Formula & Symmetry & Case & Method & Remark & V/N [Å³ per atom] & experiment \\
\hline
Na$_{2}$TaNbO$_{6}$ & #25 & - & DFT (PBE) & - & 12.7 & - \\
ordered Ga$_{2}$S$_{1.5}$Te$_{1.5}$ & #71 & at a pressure of 1 GPa & DFT-LDA & - & 20.7 & - \\
Pb$_{2}$Zn$_{3}$S$_{4}$Se & #160 & - & PET-OMAD-S (machine-learned potential) & - & 24.8 & - \\
WCr$_{22}$C$_{6}$ & #225 & - & DFT (PBE) & - & 10.2 & - \\
W3Ag & P2/m & at 2.5 GPa & rev-vdW-DF2 & - & 16.1 & - \\
Al$_{6}$Se$_{7}$ & #11 & - & DFT (PBE) & - & 21.7 & - \\
CGeSi$_{4}$ & #44 & - & PET-MAD-S 1.6 (machine-learned potential) & - & 16.7 & - \\
YBaCuFeO$_{5}$ & #99 & - & MACE-MPA-0 (machine-learned potential) & doubtful: it relaxed to a cell whose proportions differ from the given one's by over 8% & 13.7 & - \\
Pt (platinum) & - & +1.6% isotropic strain within the (001) plane & MEAM (force field) & - & 15.2 & unstrained Pt (Fm-3m): volume = 15.09 Å³/atom (diffraction) \\
Sr$_{2}$HfTiO$_{6}$ & #38 & starting from the Amm2 structure & r2SCAN meta-GGA & - & 13.1 & - \\
Bi$_{4}$O$_{4}$SeTe & #12 & uniaxially strained by +3% along [001] & MACE-MPA-0 (machine-learned potential) & - & 20.0 & - \\
MAX-phase Ti$_{2}$GaC & - & - & DFT (PBEsol) & - & 13.3 & - \\
Mg$_{3}$PbF$_{8}$ & #221 & - & SevenNet-0 (machine-learned potential) & - & 12.2 & - \\
Ag$_{5}$CuSn$_{2}$ & #6 & - & PET-OMat-S (machine-learned potential) & - & 18.7 & - \\
antifluorite dimagnesium germanide & #225 & - & DFT-LDA & - & 21.1 & - \\
NiCu$_{2}$ & #225 & - & EAM (force field) & - & 14.1 & - \\
ReMn$_{5}$Pt$_{2}$ & #123 & - & DFT (PBE) & - & 13.1 & - \\
ordered Sn$_{0.5}$Ge$_{0.25}$Si$_{0.25}$ & #160 & uniaxially strained by -1% along [0001] & GFN1-xTB (tight binding) & - & 27.7 & - \\
Co3NiSi8 & R-3m & -3% uniaxial strain along [1-100] & GFN1-xTB (tight binding) & - & 13.8 & - \\
antiferrodistortive europium(II) titanate & - & -1.2% isotropic strain within the (001) plane & DFT-LDA & - & 11.0 & unstrained EuTiO3 (Pm-3m): volume = 11.91 Å³/atom (diffraction) \\
ordered Si$_{0.5}$Ge$_{0.5}$ & #44 & - & DFT (PBEsol) & - & 21.5 & - \\
Hf$_{2}$RuNiSi$_{2}$ & #166 & at a pressure of 6 GPa & DFT-LDA & - & 16.0 & - \\
In$_{2}$GaAlO$_{6}$ & #187 & - & SevenNet-l3i5 (machine-learned potential) & - & 11.6 & - \\
La3LuO6 & Cm & - & r2SCAN meta-GGA & - & 15.5 & - \\